Simulation summary

Calculations on a (100)-oriented surface of Ba₄As₂O in I4mm (10.1 Å film) with vdW-DF-cx yield an electron affinity of 0.37 eV.
Calculations on the (11-20) surface of SrRhAs in P63/mmc (8.3 Å film) with hybrid DFT (HSE06) (remark: doubtful: it includes the strain energy of another functional's geometry) yield a surface energy of 0.84 J/m2.
Calculations on a neutral Te vacancy (4-fold site) in Cu2ZrSTe2 in P-1 (24-atom cell) with DFT (r2SCAN) yield a calculated gap between filled and empty levels of 0.042 eV.
Calculations on Ti₃In in Pm3̄m with TM yield a density of states within about 0.4 eV of the Fermi level of 1.302 states/eV per atom.
With DFT (PBEsol), we obtain for NbAu2 in Cmmm a volume of 16.8 Å³/atom. Experimentally, NbAu2 (P6/mmm) has a volume of 16.69 Å³/atom (diffraction).
With hybrid DFT (HSE06), we obtain for a (101̄0)-oriented surface of Sc₃IrO in R3̄c (7.0 Å film) (remark: doubtful: it includes the strain energy of another functional's geometry) a surface energy of 1.32 J/m2.
With hybrid DFT (HSE06), we obtain for S substituting for P in BaAs2P in C2/m (1 in 8) a substitution energy of 1.12 eV.
Calculations on the (100) surface of LuCoO3 perovskite in Pnma (10.8 Å film) with DFT (PBEsol) yield an ionization energy of 4.91 eV.
With DFT (PBEsol), we obtain for the neutral Cr vacancy in TaWCr₂ in P4/mmm (32-atom cell) a density of states within about 0.4 eV of the Fermi level of 0.716 states/eV per atom.
With DFT (PBEsol), we obtain for the (11-20) surface of TaCrB4 in P6/mmm (6.1 Å film) a density of states within about 0.2 eV of the Fermi level of 0.403 states/eV per atom and a largest spin moment on one atom of 0.000 μB.
Calculations on Br₄I₃Cl in Imm2 with rev-vdW-DF2 yield a volume of 34.1 Å³/atom.
Calculations on Ga on the Ge site (next to 2 Se and 1 Te) in Ge₄SSe₂Te in Pm (6.25% Ga) with rev-vdW-DF2 yield a lattice constant a of 4.416 Å, a lattice constant b of 3.899 Å, a lattice constant c of 11.21 Å, a mean distance from the doped site to its 3 nearest neighbours of 2.844 Å and a change in volume per atom of -0.549 %.
Calculations on a (100)-oriented surface of Ti₂VO₆ in Pnnm (4.7 Å film) with DFT (r2SCAN) yield a net moment of 0.11 μB/atom.
With DFT (PBEsol), we obtain for a (101̄1)-oriented surface of Sn₃As₂S₆ in P3̄ (13.2 Å film) an ionization energy of 4.61 eV.
Calculations on a neutral Sn self-interstitial in NbSnPtS₆ in P3m1 (36-atom cell, from the pure elements) with r²SCAN+rVV10 yield a defect formation energy of 0.62 eV.
With PET-OMat-S (machine-learned potential), we obtain for Y₄Ag₂ZnAl in R3̄m (remark: without LO-TO splitting) a top optical phonon of 222 cm-1.